1. YbTe (ytterbium(II) telluride) (Fm-3m): r2SCAN+rVV10 B0 45 GPa; vs lab value: bulk modulus 46 GPa (powder, high-pressure X-ray diffraction)
2. Ba9K4Na14O18 (P-3m1): r2SCAN+rVV10 formation energy per atom -1.9 eV/atom
3. B6FeV (Pmn21): DFT-r2SCAN mass per unit volume 4.81 g cm⁻³, energy above the convex hull of competing phases 38 meV/atom, cohesive energy 6.13 eV/atom, density of states at the Fermi energy 0.17 per eV per atom
4. KMn6O18Sr5 (Cmcm): DFT-r2SCAN average volume per atom 12 A^3/atom
5. AlSSi2 (P-3m1): DFT-HSE06 theoretical smallest valence-to-conduction band separation at the same k-point 1.53 eV, mass per unit volume 2.13 g cm⁻³, energy above the convex hull of competing phases 23 meV/atom
6. YZn2 (P6/mmm): DFT-r2SCAN theoretical band-gap energy 0.0 eV
7. Cl8In2Mg3 (R-3m): r2SCAN+rVV10 formation energy per atom -1.8 eV/atom
8. ScGe (P63/mmc): DFT-r2SCAN magnetic moment 0.0 μB per atom
9. BaLaNO3Si (P212121): DFT-r2SCAN magnetic moment 0.0 μB per atom
10. Ba2Fe2O6Sr (I4/mmm): r2SCAN+U maximum local magnetic moment 3.75 Bohr magnetons, μ0M 0.00 T, energy gain of the FM state over the most stable alternative spin configuration -179 meV per magnetic atom
11. Sr18Co12O35 (P1): r2SCAN+U mass per unit volume 5.23 g cm⁻³, energy above the convex hull of competing phases 18 meV/atom
12. AlGa2Zr (I-4m2): DFT-r2SCAN formation energy per atom -0.5 eV/atom
13. Ca3Lu2Nb2O12Yb (P1): DFT-r2SCAN average volume per atom 13 A^3/atom
14. Ba2Ca3N6Si2(011) slab (P-1): DFT-r2SCAN (remark: perhaps lowered by a distortion) γ_surf 0.7 J/m2
15. HfTeO4 (Pna21): DFT-r2SCAN theoretical band-gap energy 2.9 eV
16. Be2CaCdF8 (I-4m2): DFT-r2SCAN average volume per atom 12 A^3/atom
17. MoO3 (molybdic anhydride) (P212121): r2SCAN+U mass per unit volume 4.53 g cm⁻³, energy above the convex hull of competing phases -37 meV/atom; vs lab value: MoO3 (Pnma): density 4.69 g/cm³ (298 K)
18. CdF2H6N2 (C2/m): r2SCAN+D4 average volume per atom 8 A^3/atom
19. V2Mn3As3 (P63/mcm), (10-10) surface: r2SCAN+rVV10 γ_surf 1.0 J/m2
20. As2Ca3Cs4S2 (Cccm): HSE06+D3 average volume per atom 35 A^3/atom
21. C3NbTaTi (Imm2): DFT-r2SCAN mass per unit volume 9.12 g cm⁻³, energy above the convex hull of competing phases 1 meV/atom, cohesive energy 7.80 eV/atom, density of states at the Fermi energy 0.31 per eV per atom
22. F6Hg2Ni (P-3): r2SCAN+U+rVV10 G 31 GPa, Young's modulus of elasticity 83 GPa
23. BeGe20N40Si10 (Pm): DFT-r2SCAN high-frequency dielectric constant ε∞ (r2SCAN) 4.64
24. Au2RhSc2 (I4/mmm): DFT-r2SCAN magnetic moment 0.0 μB per atom
25. O8Sn5 (Pca21): r2SCAN+rVV10 B0 63 GPa
26. FeIrMg (P4/nmm): DFT-r2SCAN (remark: the magnetic order is undecided) magnetic moment 1.2 μB per atom
27. ordered BeTe0.25Se0.75 (Pmn21): DFT-r2SCAN magnetic moment 0.0 μB per atom
28. NiTe (Cmcm): DFT-r2SCAN formation energy per atom -0.1 eV/atom; vs lab value: NiTe (P63/mmc): formation enthalpy -39 kJ/mol (298 K)
29. BiCCaFO4 (Pcca): DFT-r2SCAN magnetic moment 0.0 μB per atom
30. MgS2SeSi (Cmc21): rev-vdW-DF2 theoretical band-gap energy 2.2 eV
31. Au3CaCu4O12(110) slab (Im-3), slab: large: DFT-r2SCAN r2SCAN-calculated adsorption energy E_ads for H2O -0.90 eV, r2SCAN-calculated adsorption energy E_ads for NH3 -1.93 eV, ΔEad(H2O) − ΔEad(NH3) from DFT with r²SCAN 1.04 eV
32. TlBO3 (R-3c), (10-14) surface: r2SCAN+rVV10 ionisation potential from a semi-local functional 7.19 eV, CBM depth below vacuum (semi-local functional) 5.94 eV